BaNd2ZnO5 (I4/mcm): theory against experiment

Lattice constant a. Calculations give 6.909 Å with BLYP, 6.847 Å with B3LYP, 6.653 Å with LDA, 6.762 Å with HSE06, 6.69 Å with HSE06+D3, 6.771 Å with r2SCAN, 6.766 Å with revPBE+D3, 6.816 Å with PBE, 6.755 Å with r2SCAN+D4, 6.746 Å with r2SCAN0, 6.699 Å with HSEsol, 6.747 Å with r2SCAN+D3, 6.718 Å with PBEsol and 6.762 Å with PBE0. Measurements give 6.747 Å, 6.775 Å (diffraction), 6.763 Å (300 K, neutron and synchrotron X-ray powder diffraction) and 6.76 Å (tetragonal, x-ray powder Rietveld refinement).